Calculated properties

r²SCAN+rVV10 gives cesium tin iodide (space group #167) a mean atomic volume of 46.1 Å³ per atom. When CsSnI3 (Pnma) is measured, the volume is 43.59 Å³/atom (300 K, diffraction).
r²SCANh predicts that O3 Pb1 Th1 (space group #129) has a mean atomic volume of 17.2 Å³ per atom.
DFT (r2SCAN) gives MgPt (space group P213) a mean atomic volume of 16.0 Å³ per atom.
DFT (r2SCAN) gives F6 Fe1 Nb1 (space group #2) a mean atomic volume of 14.4 Å³ per atom. As measured, it has a volume of 14.52 Å³/atom (diffraction).